Simulation summary

Calculations on scheelite-type barium molybdate with DFT-HSE06 yield a calculated E_g (direct) of 5.73 eV. Measurements on it find an optical gap of 4.47 eV (scheelite, powder, ball-milled 30 min at 850 rpm, crystallite size 27 nm, UV-Vis absorption).
With DFT-HSE06, we obtain for MnPb2O4 [P-421c] (remark: in its own antiferromagnetic order) a net spin moment of 0.00 Bohr magnetons per atom.
With DFT-r2SCAN, we obtain for K2ReH9 (potassium nonahydridorhenate) [P-62m] a formation energy of -0.33 eV/atom.
With LAK, we obtain for α-scandium a longitudinal sound speed c_l of 6.04 km s⁻¹, a transverse sound velocity of 3.53 km s⁻¹ and a T_D of 393 K. In the lab, Sc (P63/mmc) shows a longitudinal speed of sound of 5.57 km/s (polycrystal, transducer transit time), a transverse speed of sound of 3.07 km/s and a Debye temperature of 360 K (hcp).
Calculations on defect chalcopyrite CdGa2S4 [I-4] with SCAN yield an atomic volume of 22.7 Å3/atom. In experiments on CdGa2S4 (I-4), the volume is 22.37 Å³/atom (diffraction).
With PBE0, we obtain for BaZnP2O7 (barium zinc pyrophosphate) [P-1] a formation energy of -2.54 eV/atom.
Calculations on tetragonal barium titanate [P4mm] with DFT-PBEsol yield an atomic volume of 12.7 Å3/atom. Measurements on BaTiO3 (P4mm) find a volume of 12.81 Å³/atom (298 K, diffraction).
Calculations on demicheleite-(I) (BiSI) [Pnma] (on the r2SCAN+rVV10 structure) with G0W0@r2SCAN yield a calculated bandgap energy of 2.69 eV. When it is measured, the band gap is 1.51 eV (powder, diffuse reflectance).
With DD-RSH-CAM, we obtain for TlBiS2 [R-3m] (on the r2SCAN+rVV10 structure) a calculated E_g (direct) of 0.68 eV. In the lab, it shows a band gap of 0.4 eV.
Calculations on tetradymite-type Sb2Te2Se with BEEF-vdW yield a calculated E_g (direct) of 0.29 eV. In experiments on Sb2Te2Se (R-3m), the band gap is 0.34 eV (296 K, optical transmission).
With BLYP, we obtain for rock-salt YS [Fm-3m] a length of lattice vector a of 5.619 angstrom. Experimentally, YS (Fm-3m) has a = 5.466 Å.
With PBE+D3, we obtain for β-brass (CuZn) [Pm-3m] a longitudinal sound speed c_l of 4.65 km s⁻¹, a transverse sound velocity of 2.12 km s⁻¹ and a T_D of 268 K. When it is measured, the Debye temperature is 299 K.
Calculations on rock-salt YbSe [Fm-3m] with OFR2 yield a formation energy of -2.11 eV/atom. As measured, it has a formation enthalpy of -443.9 kJ/mol (298 K).
With rev-vdW-DF2, we obtain for CdCl2-type nickel iodide [R-3m] a length of lattice vector a of 3.925 angstrom and a lattice parameter c of 19.018 angstrom. In the lab, it shows a = 3.91, c = 19.67 Å (C19).
Calculations on Ba2TbNbO6 [I4/m] with PBE0 yield a high-frequency dielectric constant of 4.20.
Calculations on TiNiSb [F-43m] with AM05 yield a net spin moment of 0.00 Bohr magnetons per atom.
Calculations on fluorite uranium dioxide with RPBE yield a c33 of 355 GPa, a c44 of 58.9 GPa and a c66 of 58.9 GPa. In the lab, it shows a C44 of 64.1 GPa (single crystal, 300 K).
With vdW-DF-cx, we obtain for rhombohedral vanadium sesquioxide an atomic volume of 9.4 Å3/atom. Measurements on V2O3 (R-3c) find a volume of 9.88 Å³/atom (diffraction).
Calculations on stibnite-type bismuth sulfide with DFT-r2SCAN yield an effective isotropic Young modulus Y of 33.5 GPa, a ν (polycrystalline) of 0.299, a c11 of 28.6 GPa, a c12 of 15.9 GPa, a c13 of 13.5 GPa and a c33 of 58.0 GPa. Experimentally, it has a Young's modulus of 41.5 GPa.
With DFT (LDA), we obtain for CsCl-type thallium iodide a length of lattice vector a of 4.063 angstrom. When it is measured, a = 4.2 Å (cP2).
With DFT (LDA), we obtain for rock-salt rubidium chloride an atomic volume of 32.4 Å3/atom. Experimentally, RbCl (Fm-3m) has a volume of 35.60 Å³/atom (diffraction).
Calculations on CeRu4P12 [Im-3] with OFR2 yield a length of lattice vector a of 8.043 angstrom. In experiments on it, a = 8.038 Å (X-ray diffraction).
Calculations on rhombohedral B4C [R-3m] (on the r2SCAN structure) with r2SCANh yield a calculated E_g (direct) of 2.46 eV. In the lab, it shows a band gap of 2.0 eV (icosahedral).
With vdW-DF-cx, we obtain for CsSbSe2 [P21/c] a calculated E_g (direct) of 1.44 eV.